- β-MoSi2, +1.2% biaxial strain parallel to (10-10): PET-OMat-S+D3(BJ) (machine-learned potential) (remark: without LO-TO splitting) highest zone-center phonon 416 cm-1 [measured: unstrained MoSi2 (I4/mmm): highest zone-centre phonon 440 cm⁻¹ (Raman scattering)]
- In2Al4P3As3 in P3m1, no. 156, +1% biaxial strain parallel to (0001): PET-OMAD-S (machine-learned potential) (remark: without LO-TO splitting) highest zone-center phonon 441 cm-1
- Mg4InGaP2N8 in Pm, no. 6: DFT-r2SCAN (remark: without LO-TO splitting) highest zone-center phonon 933 cm-1
- 1T-NbTe2 in P-3m1, no. 164, ε_[11-20] = +2.25%, uniaxial: vdW-DF2 (remark: without LO-TO splitting) highest zone-center phonon 218 cm-1 [measured: unstrained NbTe2 (monoclinic distorted 1T, C2/m): highest zone-centre phonon 254.1 cm⁻¹ (Raman spectroscopy)]
- CuHg2InTeS3 in P1, on the lattice of CuHg2GaTeS3: MACE-MPA-0 (machine-learned potential) (remark: without LO-TO splitting) highest zone-center phonon 300 cm-1
- W-Ir-Rh compound W2IrRh in I4/mmm, no. 139: DFT-PBEsol (remark: without LO-TO splitting) highest zone-center phonon 226 cm-1
- manganese silicide MnSi4 in Im-3m, no. 229, constrained to the MnGe4 lattice: DFT-PBEsol (remark: without LO-TO splitting) highest zone-center phonon 355 cm-1
- Y-Sc-Sn compound YScSn2 in Amm2, no. 38: DFT-HSE06 (remark: without LO-TO splitting) highest zone-center phonon 205 cm-1
- titanium tungsten carbide TiW2C2 in Immm, no. 71: DFT-PBEsol (remark: without LO-TO splitting) highest zone-center phonon 715 cm-1
- AuCu2PSe4 in I-42m: vdW-DF-cx (remark: without LO-TO splitting) highest zone-center phonon 338 cm-1
- ordered Ge1.5Si1.5C in Pmm2, no. 25, at 1.5 gigapascals: DFT-r2SCAN (remark: without LO-TO splitting) highest zone-center phonon 642 cm-1
- indium mercury fluoride InHgF3 in Pm-3m, no. 221: PET-MAD-S 1.6 (machine-learned potential) (remark: without LO-TO splitting) highest zone-center phonon 394 cm-1
- Ba5Te3SSe in Cm, +5.4% shear strain between [001] and [010]: DFT-PBEsol (remark: without LO-TO splitting) highest zone-center phonon 185 cm-1
- YGa2 in Cmcm, on the lattice of ScGa2: DFT-r2SCAN (remark: without LO-TO splitting) highest zone-center phonon 274 cm-1
- Al-Ru-Ga compound AlRuGa in Pmmm, no. 47: SOGGA (remark: without LO-TO splitting) highest zone-center phonon 390 cm-1
- InSbSnS in R3m, no. 160: PET-OMat-S (machine-learned potential) (remark: without LO-TO splitting) highest zone-center phonon 226 cm-1